Simulation summary

BiRuAl₂O₆ [R3] was studied in SevenNet-l3i5 (machine-learned potential), where its K_0 equals 163 GPa. cinnabar-type CdTe was studied in MACE-MPA-0 (machine-learned potential), where its K_0 equals 42 GPa. As measured, CdTe (zincblende, F-43m) has a bulk modulus of 42 GPa (powder, high-pressure XRD). L12 Pt₃Ge [Pm-3m] was studied in r2SCAN meta-GGA, where its K_0 equals 230 GPa. BaSrPb2O6 [P4/mmm] was studied in MACE-MPA-0 (machine-learned potential), where its K_0 equals 106 GPa. Within PET-OMat-S (machine-learned potential), Co2CuAl [P3m1] is found to have a K_0 of 146 GPa. Within MACE-MPA-0 (machine-learned potential), TiNiTe₄ [P2/m] is found to have a K_0 of 35 GPa. Within EAM (force field), dhcp Al (started as P63/mmc) is found to have a K_0 of 72 GPa. Experiment gives Al (Fm-3m) a bulk modulus of 72.2 GPa (isothermal). FeCoPd₂ [I-4m2] was studied in EAM (force field), where its K_0 equals 189 GPa. Within SevenNet-0 (machine-learned potential), GaBP2 [R3m] is found to have a K_0 of 101 GPa. Ta₂IrCo₅ [Amm2] was studied in DFT (PBEsol), where its K_0 equals 287 GPa. In₂Ga₃NAs₄ [R3m] was studied in PET-MAD-S 1.6 (machine-learned potential), where its K_0 equals 69 GPa. Within DFT-LDA, In2AlAs3 [P3m1] is found to have a K_0 of 64 GPa. Within MACE-MPA-0 (machine-learned potential), Zr3Ta2Si3 [P63/mcm] is found to have a K_0 of 167 GPa. Within DFT (PBEsol), MgZn₂SeTe₂ [Cm] is found to have a K_0 of 47 GPa. Within MACE-MPA-0 (machine-learned potential), Li₂ZrWO₆ [P4/m] is found to have a K_0 of 128 GPa. CdI2-type ZrSe₂ was studied in DFT-LDA, where its K_0 equals 40 GPa. H4CaMgO4 [C2/m] was studied in LDA+U, where its K_0 equals 60 GPa. Within PET-OMAD-S (machine-learned potential), ordered Si₀.₅Ge₀.₅ [Pmma] is found to have a K_0 of 76 GPa. Within PBE+D3(BJ), ordered In₀.₅Ga₀.₅S [P-6m2] is found to have a K_0 of 33 GPa. Ag2PbTe3 [Cc] was studied in MACE-MPA-0 (machine-learned potential), where its K_0 equals 35 GPa. B3P2As [Cm] was studied in GFN1-xTB (tight binding), where its K_0 equals 159 GPa. Within EAM (force field), CoPd₂Ni [Cm] is found to have a K_0 of 173 GPa. Within DFT-LDA, BiSb [Fm-3m] is found to have a K_0 of 59 GPa. Within EAM (force field), gamma-TiAl [P4/mmm] is found to have a K_0 of 70 GPa. Experiment gives TiAl (γ, P4/mmm) a bulk modulus of 110 GPa (298 K). Within DFT (PBE), InAlO3 [R3m] is found to have a K_0 of 180 GPa. Within MACE-MPA-0 (machine-learned potential), PbAl₂ZrO₆ [P4/mmm] is found to have a K_0 of 171 GPa. Within PET-MAD-S 1.6 (machine-learned potential), Sc₂InAlN₄ [R3m] is found to have a K_0 of 214 GPa. TiCo₂Hg [Fm-3m] was studied in DFT (PBE), where its K_0 equals 171 GPa. Within BLYP, wurtzite InP [P6₃mc] is found to have a K_0 of 48 GPa. Measurements on InP (F-43m) find a bulk modulus of 72.9 GPa. Ga2AlPAs2 [P3m1] was studied in DFT (PBEsol), where its K_0 equals 75 GPa. Within PET-OMat-S (machine-learned potential), RuPt3Ni4Si8 [Pm] is found to have a K_0 of 171 GPa. Within optB86b-vdW, Au [Fm-3m] is found to have a K_0 of 159 GPa. In experiments on it, the bulk modulus is 172 GPa (298 K, adiabatic, polycrystalline average).